{"formula": "CsDyMgSe3", "sg": "Cmcm, #63", "xc": "HSE06", "remark": "4f levels left out", "calculated least direct gap [eV]": 3.40, "calculated band gap with spin-orbit coupling [eV]": 3.20}
{"formula": "AgAlS2", "sg": "R-3m", "case": "(01-12) surface", "xc": "r²SCAN+rVV10", "surface energy [J/m²]": 0.50}
{"formula": "Be7HgPo6Te2", "sg": "C2, #5", "xc": "r2SCAN", "volume [Å³ per atom]": 26.0}
{"formula": "RbCuSe", "sg": "Cmcm, #63", "xc": "r²SCAN+rVV10", "elongation of the equilibrium shape": 1.6, "flatness of the equilibrium shape": 1.89, "share of the equilibrium shape on its main form of face [%]": 45, "mean surface energy of the equilibrium shape [J/m²]": 0.29, "formation energy of a 5 nm particle [eV per atom]": -0.706, "sphericity of the equilibrium shape": 0.78}
{"formula": "CuCrO4", "sg": "Cmcm", "xc": "r²SCAN+U", "energy of formation [eV per atom]": -1.36}
{"formula": "Gd12CuIn3O24", "sg": "R-3, #148", "xc": "HSE06", "calculated band gap with spin-orbit coupling [eV]": 2.83}
{"formula": "La4Ga6O15", "sg": "Ima2, #46", "expt.": "volume 13.54 Å³/atom (293 K, diffraction)", "xc": "r2SCAN", "volume [Å³ per atom]": 13.6}
{"formula": "VWNi2B2", "sg": "Pmn21, #31", "xc": "r2SCAN", "density [g/cm³]": 10.53, "energy above competing phases [meV/atom]": 14, "cohesive energy [eV/atom]": 6.21, "states at Fermi level [per eV per atom]": 0.53}
{"formula": "Li7AgGa8Te16", "sg": "P-4, #81", "xc": "r2SCAN", "energy of formation [eV per atom]": -0.69}
{"formula": "Na4LiCu5O6F2", "sg": "P21/m, #11", "xc": "r2SCAN", "volume [Å³ per atom]": 11.9}
{"formula": "Tl2Pb2Te3", "sg": "R-3m", "xc": "r²SCAN+rVV10", "energy of formation [eV per atom]": -0.40}
{"formula": "Y3Al", "sg": "Pm-3m, #221", "xc": "r2SCAN", "volume [Å³ per atom]": 27.6}
{"formula": "InGaSb2", "sg": "Pna21, #33", "xc": "the study of doping limits (r²SCAN, against HSE06's band edges)", "p-type doping limit above the valence-band top [eV]": -0.80, "n-type doping limit below the conduction-band bottom [eV]": -0.53}
{"formula": "CsMoReO7(110)", "sg": "Cmc21, #36", "xc": "r²SCAN+U+rVV10", "surface energy [J/m²]": 0.36}
{"formula": "InAl2Sb3", "sg": "Cmc21, #36", "xc": "r2SCAN", "energy of formation [eV per atom]": -0.26}
{"formula": "Ag2MgSiSe4", "sg": "I-42m", "xc": "r²SCAN+rVV10", "shear modulus [GPa]": 14, "Young's modulus [GPa]": 38}
{"formula": "Hf3Ta2Si3N(21-31)", "sg": "P63/mcm, #193", "xc": "r2SCAN", "surface energy [J/m²]": 2.52}
{"formula": "CdZnSn2O6", "sg": "R3, #146", "xc": "the study of doping limits (r²SCAN, against HSE06's band edges)", "p-type doping limit above the valence-band top [eV]": 1.99, "n-type doping limit below the conduction-band bottom [eV]": -0.94}
{"formula": "Ta4CN3", "sg": "P-6m2", "case": "(10-13) surface", "xc": "r2SCAN", "surface energy [J/m²]": 3.00}
{"formula": "pure-silica chabazite (SiO2)", "case": "(10-11) face", "expt.": "SiO2 (quartz, P3121): surface energy 0.5 J/m² ((10-11) face, 77 K)", "xc": "r2SCAN", "surface energy [J/m²]": 1.02}
{"formula": "Ta3N5", "sg": "Cmcm", "xc": "PBEsol", "shear modulus [GPa]": 102, "Young's modulus [GPa]": 270}
{"formula": "Li3As4O12", "sg": "P-1, #2", "xc": "HSE06", "calculated band gap [eV]": 4.50}
{"formula": "L12 Ni3Pt", "sg": "Pm-3m, #221", "xc": "r2SCAN", "volume [Å³ per atom]": 11.9}
{"formula": "Sc4Hf8Ta4C15", "sg": "P2/c, #13", "xc": "r2SCAN", "volume [Å³ per atom]": 12.5}